{"formula": "Ag₂Al₇Sc₃", "sg": "R-3m", "xc": "DFT (r2SCAN)", "remark": "metallic, and in good metals electrons carry most of the heat", "bulk/shear modulus ratio": 1.51, "compressional wave velocity [km s⁻¹]": 6.64, "transverse elastic wave velocity v_t [km s⁻¹]": 3.94, "average elastic wave velocity v_m [km s⁻¹]": 4.36, "T_D [K]": 497, "κ_L,min [W/m·K]": 1.2}
{"formula": "TaNbMn4", "sg": "F-43m", "xc": "DFT (r2SCAN)", "remark": "metallic, and in good metals electrons carry most of the heat", "bulk/shear modulus ratio": 1.16, "compressional wave velocity [km s⁻¹]": 4.91, "transverse elastic wave velocity v_t [km s⁻¹]": 3.11, "average elastic wave velocity v_m [km s⁻¹]": 3.42, "T_D [K]": 422, "κ_L,min [W/m·K]": 1.1}
{"formula": "CaPdAsO6", "sg": "P312", "xc": "DFT (r2SCAN)", "remark": "metallic, and in good metals electrons carry most of the heat", "bulk/shear modulus ratio": 2.28, "compressional wave velocity [km s⁻¹]": 6.27, "transverse elastic wave velocity v_t [km s⁻¹]": 3.30, "average elastic wave velocity v_m [km s⁻¹]": 3.69, "T_D [K]": 478, "κ_L,min [W/m·K]": 1.4}
{"formula": "TaNi2Te2Se", "sg": "P21/m", "xc": "r²SCAN+rVV10", "remark": "metallic, and in good metals electrons carry most of the heat", "bulk/shear modulus ratio": 1.98, "compressional wave velocity [km s⁻¹]": 2.72, "transverse elastic wave velocity v_t [km s⁻¹]": 1.50, "average elastic wave velocity v_m [km s⁻¹]": 1.67, "T_D [K]": 177, "κ_L,min [W/m·K]": 0.40}
{"formula": "GaMgNSc₂", "sg": "P4/mmm", "xc": "DFT (r2SCAN)", "remark": "metallic, and in good metals electrons carry most of the heat", "bulk/shear modulus ratio": 1.19, "compressional wave velocity [km s⁻¹]": 7.55, "transverse elastic wave velocity v_t [km s⁻¹]": 4.76, "average elastic wave velocity v_m [km s⁻¹]": 5.23, "T_D [K]": 617, "κ_L,min [W/m·K]": 1.5}
{"formula": "AgSn2TeS3", "sg": "R-3m", "xc": "r²SCAN+rVV10", "bulk/shear modulus ratio": 2.90, "compressional wave velocity [km s⁻¹]": 3.68, "transverse elastic wave velocity v_t [km s⁻¹]": 1.79, "average elastic wave velocity v_m [km s⁻¹]": 2.01, "T_D [K]": 203, "κ_L,min [W/m·K]": 0.46}
{"formula": "KPO₃NH₃ (monopotassium phosphoramidate)", "sg": "P2₁/c", "xc": "DFT (r2SCAN)", "bulk/shear modulus ratio": 1.97, "compressional wave velocity [km s⁻¹]": 5.17, "transverse elastic wave velocity v_t [km s⁻¹]": 2.85, "average elastic wave velocity v_m [km s⁻¹]": 3.17, "T_D [K]": 413, "κ_L,min [W/m·K]": 1.2}
{"formula": "In₃Mg₂Rh₂", "sg": "C2/m", "xc": "DFT (r2SCAN)", "remark": "metallic, and in good metals electrons carry most of the heat", "bulk/shear modulus ratio": 2.78, "compressional wave velocity [km s⁻¹]": 4.10, "transverse elastic wave velocity v_t [km s⁻¹]": 2.02, "average elastic wave velocity v_m [km s⁻¹]": 2.27, "T_D [K]": 251, "κ_L,min [W/m·K]": 0.62}
{"formula": "Fe₈MnO₁₆Zn₃", "sg": "P-4m2", "xc": "r²SCAN+U", "bulk/shear modulus ratio": 2.50, "compressional wave velocity [km s⁻¹]": 7.30, "transverse elastic wave velocity v_t [km s⁻¹]": 3.73, "average elastic wave velocity v_m [km s⁻¹]": 4.18, "T_D [K]": 562, "κ_L,min [W/m·K]": 1.7}
{"formula": "Ba₂Cr₂O₈Sr", "sg": "P1", "xc": "r²SCAN+U", "bulk/shear modulus ratio": 2.45, "compressional wave velocity [km s⁻¹]": 4.95, "transverse elastic wave velocity v_t [km s⁻¹]": 2.55, "average elastic wave velocity v_m [km s⁻¹]": 2.85, "T_D [K]": 343, "κ_L,min [W/m·K]": 0.91}
{"formula": "W3MoB4", "sg": "Imm2", "xc": "DFT (r2SCAN)", "remark": "metallic, and in good metals electrons carry most of the heat", "bulk/shear modulus ratio": 1.60, "compressional wave velocity [km s⁻¹]": 6.82, "transverse elastic wave velocity v_t [km s⁻¹]": 3.98, "average elastic wave velocity v_m [km s⁻¹]": 4.42, "T_D [K]": 604, "κ_L,min [W/m·K]": 1.7}
{"formula": "BiTeU", "sg": "P4/nmm", "xc": "r²SCAN+rVV10", "remark": "metallic, and in good metals electrons carry most of the heat", "bulk/shear modulus ratio": 1.71, "compressional wave velocity [km s⁻¹]": 3.24, "transverse elastic wave velocity v_t [km s⁻¹]": 1.85, "average elastic wave velocity v_m [km s⁻¹]": 2.06, "T_D [K]": 196, "κ_L,min [W/m·K]": 0.40}
{"formula": "Ba₃Ge₂Mg", "sg": "Ibam", "xc": "DFT (r2SCAN)", "bulk/shear modulus ratio": 1.68, "compressional wave velocity [km s⁻¹]": 3.18, "transverse elastic wave velocity v_t [km s⁻¹]": 1.83, "average elastic wave velocity v_m [km s⁻¹]": 2.04, "T_D [K]": 185, "κ_L,min [W/m·K]": 0.35}
{"formula": "MgNi₂Pr₂", "sg": "P4/mbm", "xc": "DFT (r2SCAN)", "remark": "metallic, and in good metals electrons carry most of the heat", "bulk/shear modulus ratio": 2.54, "compressional wave velocity [km s⁻¹]": 3.88, "transverse elastic wave velocity v_t [km s⁻¹]": 1.97, "average elastic wave velocity v_m [km s⁻¹]": 2.21, "T_D [K]": 234, "κ_L,min [W/m·K]": 0.55}
{"formula": "ClO₈Se₂Tb₃", "sg": "Pnma", "xc": "DFT (r2SCAN)", "bulk/shear modulus ratio": 2.21, "compressional wave velocity [km s⁻¹]": 4.54, "transverse elastic wave velocity v_t [km s⁻¹]": 2.41, "average elastic wave velocity v_m [km s⁻¹]": 2.69, "T_D [K]": 320, "κ_L,min [W/m·K]": 0.83}
{"formula": "Zn(H2PO2)2·H2O", "sg": "P21/c", "xc": "DFT (r2SCAN)", "bulk/shear modulus ratio": 2.82, "compressional wave velocity [km s⁻¹]": 4.59, "transverse elastic wave velocity v_t [km s⁻¹]": 2.25, "average elastic wave velocity v_m [km s⁻¹]": 2.53, "T_D [K]": 346, "κ_L,min [W/m·K]": 1.1}
{"formula": "Ag₃Al₂Sr", "sg": "Cmcm", "xc": "DFT (r2SCAN)", "remark": "metallic, and in good metals electrons carry most of the heat", "bulk/shear modulus ratio": 2.22, "compressional wave velocity [km s⁻¹]": 4.11, "transverse elastic wave velocity v_t [km s⁻¹]": 2.18, "average elastic wave velocity v_m [km s⁻¹]": 2.44, "T_D [K]": 261, "κ_L,min [W/m·K]": 0.61}
{"formula": "Ruddlesden-Popper Fe₃O₁₀Sr₄", "xc": "r²SCAN+U", "remark": "metallic, and in good metals electrons carry most of the heat", "bulk/shear modulus ratio": 1.70, "compressional wave velocity [km s⁻¹]": 6.89, "transverse elastic wave velocity v_t [km s⁻¹]": 3.95, "average elastic wave velocity v_m [km s⁻¹]": 4.39, "T_D [K]": 569, "κ_L,min [W/m·K]": 1.6}
{"formula": "Ga₃Ir₄La₂Zr", "sg": "P-4m2", "xc": "DFT (r2SCAN)", "remark": "metallic, and in good metals electrons carry most of the heat", "bulk/shear modulus ratio": 3.70, "compressional wave velocity [km s⁻¹]": 4.05, "transverse elastic wave velocity v_t [km s⁻¹]": 1.80, "average elastic wave velocity v_m [km s⁻¹]": 2.04, "T_D [K]": 224, "κ_L,min [W/m·K]": 0.58}
{"formula": "Fe2Ni", "sg": "Pnma", "xc": "DFT (r2SCAN)", "remark": "metallic, and in good metals electrons carry most of the heat", "bulk/shear modulus ratio": 4.49, "compressional wave velocity [km s⁻¹]": 5.39, "transverse elastic wave velocity v_t [km s⁻¹]": 2.23, "average elastic wave velocity v_m [km s⁻¹]": 2.53, "T_D [K]": 334, "κ_L,min [W/m·K]": 1.1, "measured": "Fe2Ni (alloy, Fm-3m): Debye temperature = 372.7 K (from elastic constants, from ultrasonic elastic constants at 298 K)"}
{"formula": "MgAu3Zn3", "sg": "R-3", "xc": "DFT (r2SCAN)", "remark": "metallic, and in good metals electrons carry most of the heat", "bulk/shear modulus ratio": 3.00, "compressional wave velocity [km s⁻¹]": 3.65, "transverse elastic wave velocity v_t [km s⁻¹]": 1.75, "average elastic wave velocity v_m [km s⁻¹]": 1.97, "T_D [K]": 227, "κ_L,min [W/m·K]": 0.60}
{"formula": "Ag₂NiY₈", "sg": "C2/m", "xc": "DFT (r2SCAN)", "remark": "metallic, and in good metals electrons carry most of the heat", "bulk/shear modulus ratio": 2.35, "compressional wave velocity [km s⁻¹]": 3.89, "transverse elastic wave velocity v_t [km s⁻¹]": 2.02, "average elastic wave velocity v_m [km s⁻¹]": 2.27, "T_D [K]": 225, "κ_L,min [W/m·K]": 0.49}
{"formula": "HoP5", "sg": "P21/m", "xc": "DFT (r2SCAN)", "bulk/shear modulus ratio": 1.50, "compressional wave velocity [km s⁻¹]": 5.57, "transverse elastic wave velocity v_t [km s⁻¹]": 3.31, "average elastic wave velocity v_m [km s⁻¹]": 3.66, "T_D [K]": 401, "κ_L,min [W/m·K]": 0.91}
{"formula": "AlCuSTe", "sg": "Cc", "xc": "DFT (r2SCAN)", "bulk/shear modulus ratio": 2.14, "compressional wave velocity [km s⁻¹]": 4.93, "transverse elastic wave velocity v_t [km s⁻¹]": 2.64, "average elastic wave velocity v_m [km s⁻¹]": 2.95, "T_D [K]": 311, "κ_L,min [W/m·K]": 0.71}